Simulation summary

- MnCoNi2 (space group Pmm2): PBEsol cell volume per atom 10.6 Å³ per atom
- ordered KCl0.5Br0.5 (space group R-3m), -3% (0001) biaxial strain: PBEsol cell volume per atom 31.4 Å³ per atom
- MnAuNiIn (space group P4/nmm): PET-OMat-S (machine-learned potential) energy relative to the F-43m ordering 9.188 meV per atom
- Hf2Nb3N5 (space group R-3m), under 20 GPa: PBEsol DOS near E_F (about ±0.2 eV) 0.362 states/eV per atom
- ZnSe2 (space group P-3m1): PBE+D3(BJ) cell volume per atom 19.5 Å³ per atom
- CdHg2Te3 (space group C2), +0.75% axial strain in the [100] direction: HSE06@PBE calculated smallest direct gap 1.010 eV
- ordered BiSbSe1.5Te1.5 (space group Pm): PBE+D3(BJ) calculated electronic band gap 0.20 eV
- PtVGeSi (space group Pm), +3% biaxial strain in the (001) plane: PET-OMat-S (machine-learned potential) E_strain 14.68 meV per atom, average in-plane stress (tensile positive) 4.826 GPa
- ordered Cd0.5Zn0.5S0.5Se0.5 (space group Pmm2), under 1 GPa: GW (G₀W₀@PBE) calculated electronic band gap 1.87 eV; vs observed: Cd0.5Zn0.5S0.5Se0.5 (wurtzite, P63mc): band gap = 2.43 eV (film, 300 K, optical transmission)
- ordered In0.5Ga0.5P0.5As0.5 (space group P3m1): PBE+D3 cell volume per atom 24.8 Å³ per atom
- ordered Cd0.75Hg0.25Se0.75Te0.25 (space group P3m1): PBEsol+D3(BJ) cell volume per atom 28.7 Å³ per atom
- Pb2HfSnO6 (space group I4/m): PBEsol m_h* (harmonic average over directions) 0.910 m0
- antifluorite Na2Se, (110) biaxial strain, ε_∥ = +2%, ε_⊥ = 0: PBEsol softest optical mode frequency at q = 0 (negative if unstable) 143.8 1/cm, relative permittivity ε_r (electronic contribution, averaged over directions) 3.982, orientationally averaged refractive index in the long-wavelength limit 1.995
- ordered Ga0.5Al0.5Sb (space group R3m): PBEsol ρ_calc 4.876 g cm⁻³, mean nearest-neighbour distance 2.655 Å, unit-cell parameter a 4.343 Å, lattice parameter c 21.28 Å, mean distance between the antimony site and the 4 closest atoms 2.660 Å
- SnCO4 (space group Cc), (001) biaxial strain, ε_∥ = +2%, ε_⊥ = 0: PET-MAD-S 1.6+D3(BJ) (machine-learned potential) E_strain 3.833 meV per atom, average in-plane stress (tensile positive) 2.474 GPa
- MnNbGa2 (space group Pmn21): PET-OMat-S (machine-learned potential) (remark: not the ground state) softest optical mode frequency at q = 0 (negative if unstable) 73.50 1/cm
- Sn2S3Se (space group P3m1), at 1 GPa: rev-vdW-DF2 cell volume per atom 23.2 Å³ per atom
- ordered Ir2Ge0.5Si0.5 (space group P-6m2): AM05 DOS near E_F (about ±0.2 eV) 0.516 states/eV per atom
- K3NbO8 (space group I-42m): PBE electron effective mass 2.48 m0
- BiGe2GaSe5 (space group P3m1): rVV10 cell volume per atom 25.1 Å³ per atom
- ZrAl2Sn (space group Pmm2), under uniaxial strain of +2% in the [100] direction, other dimensions fixed: PBE mean nearest-neighbour distance 2.980 Å, shortest Al–X distance (X in the first shell) 2.962 Å, longest Al–neighbour distance in the first coordination sphere 3.139 Å
- Ti2TaMo3 (space group Cmmm), -2% (001) biaxial strain: PET-OMAD-S (machine-learned potential) E_strain 7.750 meV per atom, average in-plane stress (tensile positive) -3.993 GPa
- hcp Sc (space group P63/mmc): PBE elastic stiffness constant C33 101.1 GPa, elastic stiffness constant C44 29.19 GPa, ν_H 0.256, aggregate compressional wave velocity V_P 5.650 km s⁻¹, polycrystalline transverse sound velocity 3.237 km s⁻¹, Debye temperature from elastic constants 368.0 K; vs observed: C33 = 106.2 GPa (single crystal, 300 K), C44 = 27.7 GPa (295 K, measured values compiled by Hearmon), Poisson's ratio = 0.279 (α), longitudinal speed of sound = 5.57 km/s, transverse speed of sound = 3.07 km/s (polycrystal, transducer transit time), Debye temperature = 359 K
- CuPt-ordered In0.5Ga0.5As, -0.5% (0001) biaxial strain: PBEsol unit-cell parameter a 4.139 Å, lattice parameter c 20.50 Å, ρ_calc 5.478 g cm⁻³, mean nearest-neighbour distance 2.502 Å, shortest As–X distance (X in the first shell) 2.458 Å, longest As–neighbour distance in the first coordination sphere 2.629 Å
- RuCoNiSi6 (space group P3m1), under 1.5 GPa: PBE DOS near E_F (about ±0.2 eV) 0.363 states/eV per atom
- K2ClI (space group P4/mmm), at 1 GPa: PET-OMat-S (machine-learned potential) cell volume per atom 32.7 Å³ per atom
- cubic BaTiO3 (space group Pm-3m): PET-OMAD-S+D3(BJ) (machine-learned potential) cell volume per atom 12.3 Å³ per atom; vs observed: volume = 12.87 Å³/atom (diffraction)
- LiAlO2 (space group I41/amd): PBEsol calculated electronic band gap 5.98 eV
- Pt2Ge (space group Pnma), in the Co2Ge lattice: PBEsol DOS near E_F (about ±0.4 eV) 0.307 states/eV per atom
- LiNi3Cu3Sn (space group Amm2), -0.8% (100) biaxial strain: LDA DOS near E_F (about ±0.2 eV) 0.463 states/eV per atom, E_strain 1.339 meV per atom, average in-plane stress (tensile positive) -2.459 GPa
- HfZrSi2O8 (space group Pmm2), at 7.5 GPa: HSE03 calculated smallest direct gap 3.858 eV
- GeBiSbSe4 (space group I-4m2): PBE cell volume per atom 27.6 Å³ per atom